PBEsol+DMFT at 600 K with a fixed double counting, paramagnetic gives BiMnO3 in Pnma (double counting: fixed, bands: pbesol, kelvin: 600) a DMFT gap in the paramagnetic phase of 0.0 eV, a maximum persistent local magnetic moment along one axis in the paramagnetic state (DMFT) of 3.83 μ_B and a largest single-axis instantaneous local moment from dynamical mean-field theory of 3.984 μ_B. When BiMnO3 (monoclinic distorted perovskite, C2/c) is measured, the band gap is 0.9 eV (powder, soft X-ray emission and absorption).